We ran PBEsol on Mn$_2$FeCoP$_4$ in I$\bar{4}$ and found that its density of states within about 0.2 eV of the Fermi level is 0.810 states/eV per atom, its spin polarisation near the Fermi level is -35.12 % and its largest spin moment on one atom is 1.353 μB.
We ran rMS-RPBEl on Nb$_6$MnMg in Pm$\bar{3}$ (remark: doubtful) and found that its density of states within about 0.2 eV of the Fermi level is 0.633 states/eV per atom.
When MgMoN$_2$ in R$\bar{3}$m is calculated with mTASK, the density of states within about 0.2 eV of the Fermi level is 0.275 states/eV per atom and the mean Fermi velocity is 4.846 10⁵ m/s.
When In3Se2S in Immm (on the lattice of Sc3Se2S) is calculated with optB88-vdW, the density of states within about 0.2 eV of the Fermi level is 0.364 states/eV per atom.
We ran TPSS on L12 VPd$_3$ (+3% [001] uniaxial strain) and found that its density of states within about 0.2 eV of the Fermi level is 1.049 states/eV per atom, its spin polarisation near the Fermi level is 83.83 %, its largest spin moment on one atom is 1.374 μB, its energy relative to the unstrained cell is 5.685 meV/atom and its uniaxial stress, positive in tension is 4.368 GPa.
We ran PBEsol on Y$_3$CoZn$_2$ in P4/mmm (P = 3 GPa) (remark: doubtful: the average over energy may be far from the value at the Fermi level itself, and can even change the other way) and found that its density of states within about 0.2 eV of the Fermi level is 0.779 states/eV per atom.
When B1 TaC ((111) biaxial strain, ε = -3.6%) is calculated with rVV10, the density of states within about 0.2 eV of the Fermi level is 0.307 states/eV per atom, the mean Fermi velocity is 9.616 10⁵ m/s, the energy relative to the unstrained cell is 60.79 meV/atom and the mean in-plane stress, positive in tension is -24.44 GPa.
When TaSn$_2$ in P6$_4$22 is calculated with vdW-DF-cx, the density of states within about 0.2 eV of the Fermi level is 0.505 states/eV per atom.
When Mg$_3$PtAu$_2$ in P4/mmm is calculated with PBEsol, the density of states within about 0.2 eV of the Fermi level is 0.318 states/eV per atom, the shear modulus (Hill average) is 37.48 GPa, the Young's modulus (Hill average) is 100.5 GPa, the elastic constant C11 is 124.6 GPa, the elastic constant C12 is 97.88 GPa and the elastic constant C13 is 92.62 GPa.
We ran HSE06 on hcp Co in P6$_3$/mmc (-1.6% [1$\bar{1}$00] uniaxial strain) and found that its density of states within about 0.2 eV of the Fermi level is 0.514 states/eV per atom, its spin polarisation near the Fermi level is -62.86 % and its largest spin moment on one atom is 2.044 μB. In the lab, unstrained Co (P63/mmc) shows an ordered moment of 1.71 μB (powder, for Co).
When hexagonal ZrO (P = 20 GPa) is calculated with HSE06, the density of states within about 0.2 eV of the Fermi level is 0.012 states/eV per atom.
We ran rev-vdW-DF2 on Ir$_2$Se$_3$ in R$\bar{3}$m and found that its density of states within about 0.2 eV of the Fermi level is 0.781 states/eV per atom.